DFT results

TiNaO2 in #194 / r²SCAN / compression modulus 132 GPa
scandium orthoaluminate in #36 / r²SCAN / volume per atom 12 Å^3/atom [lab value: ScAlO3 (Pnma): volume = 9.30 Å³/atom (293 K, diffraction)]
rubidium aluminate in #61, temperature: 300 / r²SCAN / r2SCAN BTE 4ph share of heat-carrying phonon scattering at T = 300 K 19.5 % / phonon mean free path at 50% cumulative lattice thermal conductivity at 300 K (BTE, r2SCAN) 1.5 nm
Al2SiAs2Se2 in #111, (100) surface plane / r2SCAN+rVV10 / γ_surf 0.7 J m-2
Be2Si6H11 in #2 / r²SCAN / calculated E_P at the smallest direct gap 0.07 eV
CdAs2 in Aea2 / r2SCAN+rVV10 / volume per atom 27 Å^3/atom
potassium iodide in #221 / G0W0 with spin-orbit coupling / calculated band gap 5.7 eV [lab value: KI (B1 (NaCl-type), Fm-3m): band gap = 6.2 eV]
Ag2ZnO2 in P41212, temperature: 300 / r²SCAN / r2SCAN-BTE phonon thermal conductivity at 300 K, maximised over all directions 3.41 W/mK / average LTC at 300 K excluding isotope scattering, from r2SCAN Boltzmann transport calculations 2.85 W/mK / r2SCAN BTE 4ph share of heat-carrying phonon scattering at T = 300 K 10.0 % / phonon mean free path at 50% cumulative lattice thermal conductivity at 300 K (BTE, r2SCAN) 21.7 nm / lattice contribution to the thermal conductivity along a at 300 K (Boltzmann transport, r2SCAN functional) 2.52 W/mK / lattice thermal conductivity along the b axis at 300 K (BTE, r2SCAN) 2.52 W/mK
InK6P2 in #140 / r2SCAN+rVV10 / ρ 1.46 g/cc / decomposition energy (negative if stable) 124 meV/atom / E_coh 1.95 eV atom⁻¹ / electronic DOS g(E_F) 0.39 per eV per atom
ZrCs3TeI5 in #65 / r2SCAN+rVV10 / net magnetic moment μ 0.0 μ_B/atom
CuZn2AlSe4 in I-42m / r²SCAN / mean refractive index change per unit pressure -3.46 10⁻³ per GPa / largest stress-optical coefficient 25.54 per TPa / maximum acousto-optic figure of merit M_2 for longitudinal waves 9.44 10⁻¹⁵ s³/kg / largest Brillouin scattering figure of merit n⁷p²/ρv 41.2 10⁻⁹ m² s/kg
ScAl2V8B11O33 in #155, temperature: 300 / r²SCAN / r2SCAN BTE 4ph share of heat-carrying phonon scattering at T = 300 K 2.6 % / phonon mean free path at 50% cumulative lattice thermal conductivity at 300 K (BTE, r2SCAN) 49.5 nm
Ga2ZnGeN4 in #31 / DD-r2SCANH with spin-orbit coupling / bandgap difference (lowest direct − fundamental, DD-r2SCANH) 0.00 eV
Os2LaB2 in #70 / r²SCAN / compression modulus 198 GPa
Ga2TlKTe3 in #10 / r2SCAN+rVV10 / ρ 5.44 g/cc / decomposition energy (negative if stable) 19 meV/atom / E_coh 3.01 eV atom⁻¹
BiIn4Cd2 in #2 / r²SCAN / net magnetic moment μ 0.0 μ_B/atom
ZrTm2O5 in #63 / r2SCAN0 / enthalpy of formation -3.9 eV atom⁻¹
Cs2RbBi2NbV2O12 in C2/c, temperature: 300, mass of: Rb, mass: 132.9 / Boltzmann equation in r2SCAN, with Rb's mass set to 132.9 / average lattice thermal conductivity at 300 K (BTE, r2SCAN) with the atomic mass of one element changed 0.87 W/mK / largest eigenvalue of κ_lat (r2SCAN, phonon BTE, T = 300 K, one element's mass altered) 1.11 W/mK / lattice thermal conductivity along the least conductive direction at 300 K (BTE, r2SCAN, one element's atomic mass modified) 0.73 W/mK / ratio of maximum to minimum directional lattice thermal conductivity at 300 K from the Boltzmann transport equation with r2SCAN and an altered atomic mass for one element 1.52 / r2SCAN BTE isotope-pure κ_ph at T = 300 K, averaged over directions, with one element assigned a different mass 0.87 W/mK / mean relative phonon linewidth at 300 K (BTE, r2SCAN, one element's mass changed) 4.65 %
BeB4 in Im-3m / r²SCAN / ρ 2.49 g/cc / decomposition energy (negative if stable) 1132 meV/atom / E_coh 4.68 eV atom⁻¹ / electronic DOS g(E_F) 0.18 per eV per atom [lab value: BeB4 (tetragonal): density = 2.57 g/cm³ (300 K, pycnometric)]
SnCd3Hg3TlAs3Se12 in #1 / r2SCAN+rVV10 / ρ 6.07 g/cc / decomposition energy (negative if stable) 28 meV/atom / E_coh 2.69 eV atom⁻¹
ordered MgSn0.5Ge0.5N2 in #82 / r²SCAN / volume per atom 13 Å^3/atom
Sn2SrP2 in #166, (0001) surface plane / r2SCAN+rVV10 / ionization energy 3.9 eV
plumbous oxide in #129, (001) surface plane / r²SCAN / γ_surf 0.1 J m-2
IrRh6RuV in #65 / r²SCAN / net magnetic moment μ 0.0 μ_B/atom
gallium orthovanadate in #152 / r2SCAN+U / compression modulus 16 GPa
Ag3VO4 in P-43n / r2SCAN+U / volume per atom 14 Å^3/atom [lab value: Ag3VO4 (C2/c): volume = 14.58 Å³/atom (100 K, diffraction)]
Cs2Ge2Te5 in #15, temperature: 300 / r2SCAN+rVV10 / r2SCAN-BTE phonon thermal conductivity at 300 K, maximised over all directions 0.21 W/mK / average LTC at 300 K excluding isotope scattering, from r2SCAN Boltzmann transport calculations 0.16 W/mK / r2SCAN BTE 4ph share of heat-carrying phonon scattering at T = 300 K 21.3 % / phonon mean free path at 50% cumulative lattice thermal conductivity at 300 K (BTE, r2SCAN) 3.6 nm / lattice contribution to the thermal conductivity along a at 300 K (Boltzmann transport, r2SCAN functional) 0.17 W/mK / lattice thermal conductivity along the b axis at 300 K (BTE, r2SCAN) 0.14 W/mK
Al8Ag4CaSi in #99 / r²SCAN / electrical resistivity of a square nanowire 8 nm wide at 300 K (r2SCAN, with any SOC correction) 26.4 uOhm cm / Drude relaxation time at 300 K (r2SCAN, with any spin-orbit correction) 12.5 fs / phonon-limited resistivity at 77 K from the Ziman formula (r2SCAN, including any spin-orbit correction) 2.22 uOhm cm / r2SCAN plasma energy including any spin-orbit correction 4.85 eV / r2SCAN phonon-limited temperature coefficient of resistivity α at 300 K with any correction for spin-orbit coupling 0.380 % per K / ratio of the largest to the smallest principal resistivity 3.95
LuCu6Ta7O22 in C2, (20-1) surface / r2SCAN+U (remark: perhaps lowered by a distortion) / γ_surf 1.0 J m-2
TiPbBa2O6 in #99 / r²SCAN (remark: or more) / hole effective mass in the heaviest direction 50 m_0
BiSc3N in #221 / r²SCAN / net magnetic moment μ 0.0 μ_B/atom
Mg2CaP2 in #164, (20-21) surface plane / r²SCAN / γ_surf 0.9 J m-2